We ran HSE06@PBE on SnSi2Ge3 (space group Imm2, #44) and found that its computed band gap is 0.75 eV.
When AlGa2Li3SO5 (space group P1, #1) is calculated with PBE0@PBE, the computed band gap is 5.25 eV.
When a (100) slab of GeSiO4 (space group Cmmm, #65) (d_slab = 12.3 Å) is calculated with DFT-r2SCAN, the computed band gap is 3.72 eV.
When beta-lithium antimonide is calculated with HSE06@PBE, the computed band gap is 1.21 eV. In the lab, Li3Sb (Fm-3m) shows a band gap of 1.25 eV (β).
When a (010) slab of orthorhombic calcium hydride (d_slab = 5.4 Å) is calculated with DFT-PBEsol, the computed band gap is 3.27 eV.
When InAgAu3 (space group P3m1, #156) is calculated with DFT-r2SCAN, the computed band gap is 0.00 eV.
We ran DFT-r2SCAN on a (100) slab of FeCo (space group Cmmm, #65) (d_slab = 8.3 Å) and found that its computed band gap is 0.00 eV. When bulk FeCo (phase not stated) is measured, the band gap is 0 eV (metallic, no gap).
When CuCo2S4 (space group Fd-3m) is calculated with DFT-HSE06, the computed band gap is 0.00 eV. Experiment gives it a band gap of 0 eV (a metal, no gap).